Computed values

Calculations on HoRuGe [Pnma] with r²SCAN yield a bulk modulus K of 136 GPa.
With r²SCAN, we obtain for ZnBa₃O₄ (111) [Pnma, no. 62] a specific surface energy of 0.5 J m⁻².
With r²SCAN, we obtain for Zn₈Cu₄Y [I4/mmm, no. 139] a bulk modulus K of 111 GPa.
Calculations on Cs₂PtI₆O₁₈ [R3̄, no. 148] with r²SCAN yield a formation energy of -0.6 eV atom⁻¹.
With r2SCAN+rVV10, we obtain for AgZn2GaSe4 [I-42m] a bulk modulus K of 65 GPa.
With r²SCAN, we obtain for Ga₃Cu₂La [P6/mmm, no. 191] a modulus of rigidity (G) of 53 GPa and a Young's modulus of 134 GPa.
With r²SCAN, we obtain for NaPO₃NH₃ [P6₃, no. 173] a mass density of 2.31 g/cc, an energy above the convex hull of competing phases of -19 meV atom⁻¹ and a cohesive energy of 4.29 eV atom⁻¹.
With RPBE, we obtain for Mn₅Ge (010) [Cmmm, no. 65] (remark: relaxed again to a volume 9% smaller than its try's) a RPBE adsorption energy of H of -0.41 eV, a RPBE Ead(OH) of -0.96 eV and a RPBE ΔΔE_ads (H − OH) of 0.55 eV.
With r²SCAN, we obtain for VCdNaO₄ [Cmcm, no. 63] a volume per atom of 13 Å3/atom. Measurements on VCdNaO4 (Cmcm) find a volume of 13.19 Å³/atom (diffraction).
Calculations on SnTiO₄ (010) [Cmmm, no. 65] with r²SCAN yield an E_vac − E_VBM of 7.5 eV.
Calculations on Lu₃SbO₇ [Cmcm, no. 63] with HSEsol yield a calculated minimum vertical gap between the valence and conduction bands of 5.06 eV, a calculated electronic band gap Eg with SOC included of 4.74 eV, a mass density of 9.27 g/cc and an energy above the convex hull of competing phases of -31 meV atom⁻¹.
Calculations on 1T-TaS₂ (0001) [P3̄m1, no. 164] with vdW-DF-cx yield a work function Φ of 5.2 eV. In experiments on TaS2 (P-3m1), the work function is 5.2 eV.
With r²SCAN, we obtain for PdAl35N36 [P3m1] a modulus of rigidity (G) of 127 GPa and a Young's modulus of 316 GPa.
With r2SCAN+U+rVV10, we obtain for Ni₂LaSbO₆ [P1̄, no. 2] a formation energy of -2.0 eV atom⁻¹.
Calculations on ordered W₀.₁₂₅Mo₀.₈₇₅ (011̄2) [R3̄m, no. 166] with r²SCAN yield a specific surface energy of 3.1 J m⁻².
With vdW-DF3-opt2, we obtain for TaTe₅ (021) [Cmcm, no. 63] a specific surface energy of 0.2 J m⁻².
With r2SCAN+U+rVV10, we obtain for V₂GdO₄ [Fddd, no. 70] a bulk modulus K of 180 GPa.
With r2SCAN+rVV10, we obtain for Pt₄OsTh₅ [I4/m, no. 87] (remark: with spin-orbit coupling) an energy above the convex hull of competing phases of 42 meV atom⁻¹.
With r²SCAN, we obtain for NiNb₃ (111) [Pm3̄n, no. 223] (remark: on (111), nearest to Nb and Ni) an activation barrier Ea for H₂O(ads) dissociation calculated with the r2SCAN functional of 0.31 eV, an adsorption energy ΔE_ads of H₂O dissociated into neighboring fragments, calculated with r2SCAN of -2.15 eV and an energy of the H₂O dissociation transition state with the r2SCAN functional of -0.72 eV.
Calculations on Bi₂Mg₂Sr [P3̄m1, no. 164] with r2SCAN+rVV10 yield a ΔE for the lowest-energy site swap of two unlike atoms of 2.21 eV.
Calculations on VPbO₃ [P4mm, no. 99] (element: O, face: (1 0 0)) with r2SCAN+U yield an energy to create one oxygen vacancy on a crystal facet of 3.43 eV.
With r²SCAN, we obtain for SnNbNi₂ [Fm3̄m, no. 225] a magnetization M of 0.0 μB/atom.
Calculations on Ti₂Sc₂O₇ [C2/m, no. 12] with the study of doping limits (r2SCAN, against HSE06's band edges) yield an n-type doping limit below the CBM of 0.30 eV, a lowest Fermi level attainable by p-type doping, referenced to the VBM of 2.16 eV and a doping limit (lesser of n-type and p-type) of 0.30 eV.
With r²SCAN, we obtain for CrNb₈Lu₇C₁₆ [P1̄, no. 2] (spin-paired calculation) a mass density of 9.41 g/cc, a cohesive energy of 7.04 eV atom⁻¹ and a total DOS at the Fermi energy of 0.342 per eV per atom.